crystal, space group, system, experimental value, theory, remark, result
tetragonal U3Si (triuranium silicide), I4/mcm, -, "a = 6.029, c = 8.687 Å (D0c type)", vdW-DF2, -, unit-cell parameter a 6.293 angstrom; lattice parameter c 8.897 angstrom
spinel cadmium ferrite, Fd-3m, -, -, HSEsol, -, volume per atom 12 A^3/atom
orthorhombic Sn3HgCs2S8, P212121, -, band gap 2.72 eV (orthorhombic), revPBE+D3, -, calculated Eg^dir 1.59 eV
orthoferrosilite (ferrous metasilicate), -, -, "shear modulus 52 GPa (295 K, Voigt-Reuss-Hill average of measured elastic constants), Poisson's ratio 0.28 (295 K, Voigt-Reuss-Hill average of measured elastic constants)", r²SCAN0, -, G (polycrystalline average) 58.2 GPa; isotropic Young's modulus 146 GPa; Poisson coefficient ν in the isotropic approximation 0.251; C11 162 GPa; C12 65.9 GPa; C13 40.3 GPa
palmierite-type strontium orthophosphate, -, -, "a = 5.378, c = 19.754 Å (diffraction)", r²SCAN+D3, -, unit-cell parameter a 5.365 angstrom; lattice parameter c 19.744 angstrom
beta-UO3, P21, -, UO3 (Pm-3m): volume 18.06 Å³/atom (diffraction), HSE06+D3, it relaxed far from the starting structure, volume per atom 14 A^3/atom
B2 HfRu, Pm-3m, -, a = 3.225 Å (diffraction), vdW-DF2, -, unit-cell parameter a 3.311 angstrom
IrO2, P42/mnm, -, -, r²SCAN+D4, -, spin contribution to the Ir magnetic moment 0.00 Bohr magnetons
Sr2SnS3F2, Pnma, on the r2SCAN structure, Sr2SnS3F2 (orthorhombic): band gap 3.06 eV, G0W0 from r²SCAN, -, calculated energy band gap 3.9 eV
tetragonal EuLi2GeS4, I-42m, -, -, BLYP, -, spin contribution to the Eu magnetic moment 6.84 Bohr magnetons
tetragonal Ru2USi2, I4/mmm, -, volume 16.32 Å³/atom (diffraction), r²SCAN+D3, -, volume per atom 16 A^3/atom
triclinic LiAlPO5H, P-1, -, -, r²SCANh, -, calculated Eg^dir 7.80 eV
L21 SnTiPd2, -, -, -, LDA, -, volume per atom 16 A^3/atom
BiTeI, P3m1, -, -, r2SCAN, "of the electrons alone, at long wavelengths", refractive index (RI) 3.07; birefringence 0.904
KNb3O8, Cmcm, -, -, revPBE, -, enthalpy of formation -2.5 eV/atom
monoclinic CaB3O3(OH)5·4H2O, P21/c, -, -, r²SCANh, -, unit-cell parameter a 8.314 angstrom; lattice parameter b 12.028 angstrom; lattice parameter c 10.556 angstrom; β 114.05 deg